Computed values

With r2SCAN+U, we obtain for LiCoO2 (lithium cobalt dioxide) [Pna2_1] a formation energy of -1.55 eV/atom. As measured, LiCoO2 (R-3m) has a formation enthalpy of -679.6 kJ/mol (powder, 300 K). With r2SCANh, we obtain for K2TiO3 (potassium metatitanate) [Cmc2_1] an energy above competing phases of 31 meV/atom. With r2SCAN+U, we obtain for MnTi3O6 [P1] (remark: the magnetic order is undecided) a largest atomic moment of 4.12 μB, a magnetisation of 0.32 T and a lead of parallel spins over the best other order of -29 meV per magnetic atom. With a learned potential (on structures that it relaxed and DFT didn't), we obtain for B3 magnesium selenide (ion: Mg, by: vacancy, directions: 1) a migration barrier for Mg by vacancies along the easiest path, by a learned potential of 0.78 eV. With r2SCAN+rVV10, we obtain for Rb3Pt3Sb2 [R-3m] a density of 8.06 g/cm³, a cohesive energy of 3.69 eV/atom and a states at Fermi level of 0.51 per eV per atom. Calculations on Rb2CuO2 [I4/mmm] with a learned potential, on a structure that the potential relaxed and DFT didn't yield a volume by a learned potential, on a structure that it relaxed and DFT didn't of 22.21 Å³ per atom, a formation energy by a learned potential, on a structure that it relaxed and DFT didn't of -1.116 eV per atom and an energy above rivals by a learned potential, on a structure that it relaxed and DFT didn't of 69 meV per atom. With PBEsol, we obtain for GdTa4C5 [R-3m] (compare: mixture) a volume in PBEsol of 11.71 Å³ per atom, a formation energy in PBEsol of -0.610 eV per atom and a largest moment on an atom in PBEsol of 6.79 μB. Calculations on Ag2ScAlO4 [C2/c] with PBE yield a density of 5.76 g/cm³ and a cohesive energy of 5.22 eV/atom. With r2SCAN+U, we obtain for NaFeCrO5 [P21] a volume of 16.1 Å³/atom. With HSE06, we obtain for RbAuSe2 [C2/m] a calculated least direct gap of 1.75 eV, a density of 5.30 g/cm³ and an energy above competing phases of 36 meV/atom. Calculations on V5O11 [P-1] with r2SCAN+U yield a largest atomic moment of 1.43 μB, a magnetisation of 0.17 T and a lead of parallel spins over the best other order of 3 meV per magnetic atom. With r²SCAN, we obtain for LiI (lithium iodide) [P6_3/mmc] a formation energy of -1.36 eV/atom. In the lab, LiI (NaCl type, Fm-3m) shows a formation enthalpy of -64.6 kcal/mol (298 K). With HSE06, we obtain for Ag2CuSbS3 [Cc] a calculated least direct gap of 1.92 eV. Calculations on Ge2RuI6 [C2/m] with r2SCAN+rVV10 yield a calculated gap's slope with the logarithm of the volume of 0.28 eV, a gap's slope with pressure of -17.2 meV per GPa and a calculated least direct gap's slope with the logarithm of the volume of -1.09 eV. With r²SCAN, we obtain for LiAlVO4 [Imma] a largest atomic moment of 0.76 μB, a magnetisation of 0.00 T and a lead of parallel spins over the best other order of -28 meV per magnetic atom. Calculations on CsGaI4 (cesium tetraiodogallate) [F-43m] with r2SCAN+rVV10 yield a volume of 62.8 Å³/atom. With HSE06, we obtain for Ba2Cu(PO4)2 [C2/m] a calculated band gap of 4.14 eV. Calculations on LuMnMo2ReO12 [R3] with r2SCAN+U yield a largest atomic moment of 4.03 μB, a magnetisation of 0.00 T and a lead of parallel spins over the best other order of -5 meV per magnetic atom. With HSE06+D3, we obtain for SeS2 (selenium disulphide) [C2] a formation energy of 0.05 eV/atom. With r2SCAN+rVV10, we obtain for NaLiCaCl4 [Cc] a density of 2.07 g/cm³, an energy above competing phases of 33 meV/atom and a cohesive energy of 3.85 eV/atom. Calculations on CaSiN2 (calcium silicon nitride) [I-42d] with AFQMC on cohesion (against r2SCAN) yield a correction by AFQMC to the cohesive energy of -0.05 eV per atom. With r2SCAN+U fit to orders, Monte Carlo, we obtain for VOF (vanadium(III) oxyfluoride) [P4_12_12] a Curie temperature by the fit to orders of 162 K. With PBE, we obtain for orthorhombic EuNiO3 perovskite a net magnetic moment of 1.11 μB/atom. With PBEsol+DMFT at 600 K, we obtain for SrCoF4 [C2/c] (double counting: following, kelvin: 600) a mean lasting moment of the Co atoms by DMFT of 2.9 μB. Calculations on PdCl2 (palladous chloride) [P-3m1] with PBE yield a volume of 28.9 Å³/atom. When PdCl2 (Pnnm) is measured, the volume is 23.33 Å³/atom (diffraction). With r²SCAN, we obtain for Mn4Ir7Ge6 [Im-3m] a volume of 15.3 Å³/atom. With r2SCAN+D4, we obtain for AgI (silver monoiodide) [P3m1] a volume of 29.5 Å³/atom. In the lab, AgI (P6mm) shows a volume of 34.45 Å³/atom (diffraction). With r²SCAN, we obtain for LuCuIn [P-62m] (element: H) a mean binding energy of H in the voids of 0.62 eV per atom, a swelling on filling with H of 0.8 %, a H atoms taken up per formula unit of 0.67, an energy above rivals once filled with H of 6 meV per atom and a size of the change of volume for each H atom added of 0.7 Å³. Calculations on SrCaGe [Pnma] with HSE06 yield a calculated least direct gap of 0.87 eV, a density of 3.59 g/cm³ and an energy above competing phases of -31 meV/atom. With r²SCAN, we obtain for B3P3N8 [Pm] a density of 3.40 g/cm³, an energy above competing phases of 165 meV/atom and a cohesive energy of 5.46 eV/atom. Calculations on Ba18Dy7Ga5O36 [P321] with HSE06 (remark: 4f levels left out) yield a calculated least direct gap of 4.65 eV. With PBEsol+U+V (U and V by linear response), we obtain for Rb2OsNbO6 [P6_3mc] (element: Os) a band gap by PBEsol+U+V of 1.99 eV.